When beta-PtI₂ is calculated with PBEsol, the minimum interatomic distance is 2.589 Å.

We ran SevenNet-l3i5 (machine-learned potential) on the W₂MoSi₆(001) surface in C222, orthorhombic (film thickness 6.6 Å) and found that its surface energy σ is 1.39 J/m^2.

When a two-dimensional crystal of Y₂Te₂S is calculated with HSE06@PBE, the electron affinity (EA) is 4.59 eV.

We ran rVV10 on a (11-20) film of Ca2N (about 9 Å thick) and found that its calculated band gap is 0.00 eV.

We ran r2SCAN+D3(BJ) on In2TeSe in R3m (remark: doubtful: it includes the strain energy of another functional's geometry) and found that its ΔEf is -0.53 eV atom⁻¹.

We ran LDA on a two-dimensional crystal of orthorhombic GeSe (4 layers thick) and found that its electron affinity (EA) is 4.03 eV. Experimentally, GeSe (Pnma) has an electron affinity of 4.27 eV (ionisation energy less the band gap).

We ran PBEsol on Ge_{P} (next to 1 Ga and 3 In) in ordered In₀.₅Ga₀.₅P in R3m, rhombohedral (25% Ge doping) and found that its unit cell dimension a is 3.964 Å, its cell length c is 40.90 Å, its mean dopant–neighbour distance over the 4 closest atoms is 2.587 Å and its volume change per atom is 2.271 %.

When the TaAl(101̄0) surface in R3̄m, rhombohedral (film thickness 6.8 Å) is calculated with PBE, the surface energy σ is 1.86 J/m^2.

We ran PBE on the (100) surface of LaScSi in I4/mmm (8.7 Å film) and found that its vacuum work function is 2.97 eV.

When KNaNb2O6 in R3 is calculated with PBE, the ΔEf is -2.54 eV atom⁻¹.

We ran PBEsol on the RbYCdAs₂(010) surface in Cmc2₁, orthorhombic (film thickness 7.5 Å) and found that its valence band maximum below the vacuum level is 3.43 eV.

When S substituting for N (next to 2 Hf and 4 Ti) in Hf3TiC2N2 in P4mm (1 in 8) is calculated with PW91, the DOS near EF (about ±0.4 eV) is 0.217 states/eV per atom.